DFT results

[HSE06] B3 BeTe (remark: without LO-TO splitting): highest zone-center phonon = 471 cm-1 [measured: BeTe (F-43m): highest zone-centre phonon 461 cm⁻¹ (film, Raman scattering)]
[PBEsol] Sr7In3N2(110) [Cmmm]: work function = 2.8 eV
[r2SCAN] MnPt7Ge2 [I4/mmm]: formation energy = -0.5 eV/atom
[r2SCAN] W3CrB4 [Amm2]: volume = 10 Å³/atom
[r2SCAN] SrYSi4N7 [P63mc]: computed band gap = 3.4 eV
[r2SCAN, for one domain at 0 K] Gd3FeO6 [Cmc21]: size of the longitudinal piezoelectric coefficient d along c = 1.3 pC/N
[r2SCAN] Mo2SiO8 [P2/c], (111) surface: surface energy = 0.3 J/m2
[r2SCAN+U] BiFeO4 [I41md]: bulk modulus = 169 GPa
[r2SCAN+rVV10] BaYCuTe3 [Cmcm]: volume = 31 Å³/atom [measured: volume 30.44 Å³/atom (diffraction)]
[r2SCAN] LaCd2 [P6/mmm] (remark: the magnetic order is undecided): largest atomic moment = 0.13 μB, magnetisation = 0.04 T, size of the spin polarisation at Fermi level = 19 %, lead of parallel spins over the best other order = 3 meV per magnetic atom
[r2SCAN] NaAg2GaF6 [P21/c]: formation energy = -2.3 eV/atom
[r2SCAN] Sc2CdN [Cmcm]: shear modulus = 59 GPa, Young's modulus = 149 GPa